{"formula": "GaBN2", "sg": "P-6m2", "case": "at p = 2 GPa", "xc": "HSE06+D3", "change in volume [%]": -8.101}
{"formula": "Ta2TiMoSi4", "sg": "Pmm2", "xc": "HISS", "volume [Å³ per atom]": 15.0}
{"formula": "CuAu-type InGaP2", "case": "under biaxial strain of +2.4% in the (001) plane, other dimensions fixed", "xc": "GW (G₀W₀@PBEsol)", "calculated smallest direct gap [eV]": 1.274, "expt.": "unstrained InGaP2 (alloy, F-43m): band gap 1.9 eV (295 K)"}
{"formula": "Ag7Cu", "sg": "C2/m", "xc": "EAM (force field)", "bulk modulus [GPa]": 110}